DFT results

Cs₄NF (C2/m), (010) face, t_film = 9.0 Å; WC (remark: doubtful); density of states within about 0.2 eV of the Fermi level 0.330 states/eV per atom
SnTiSe₄ (P3m1), neutral tin vacancy (V(Sn)), 24-atom supercell, referenced to the pure elements; PBE+D3(BJ); defect formation energy 2.60 eV
AlInGa4Sb6 (Cm); WC (remark: doubtful: it includes the strain energy of another functional's geometry); energy of mixing from InGa2Sb3 and AlGa2Sb3 in the Imm2 structure 1.935 meV/atom
SnO₂ (P3₂21); SevenNet-0 (machine-learned potential); volume 17.7 Å³ per atom [lab value: SnO2 (P42/mnm): volume 11.91 Å³/atom (diffraction)]
Bi₂Ca (Cmcm); revPBE+D3(BJ) (remark: doubtful); density of states within about 0.2 eV of the Fermi level 0.389 states/eV per atom
TiTaSi₂ (Cmmm), (100) face, t_film = 5.4 Å; GGA-PBE; calculated band gap 0.00 eV
Ba₂N (R-3m); AM05; density of states within about 0.2 eV of the Fermi level 0.576 states/eV per atom; mean Fermi velocity 3.076 10⁵ m/s
Si₅GeN₈ (I-4); r²SCAN; volume 9.8 Å³ per atom
CuNiSn8 (C222); GGA-PBEsol; volume 22.7 Å³ per atom
Mg₂H₂O₃ (P-3m1), nitrogen replacing oxygen (N(O)) (6-fold site), substituted fraction x = 1/12; PBEsol+D3(BJ); calculated widest gap near the Fermi level 2.721 eV; calculated gap between filled and empty levels 0.088 eV
TiZr₂HfO₈ (C222); WC; mean electron mass 0.78 electron masses
InSc₂YN₄ (I-4m2), (100) face, t_film = 9.3 Å; RPBE; calculated smallest direct gap 1.084 eV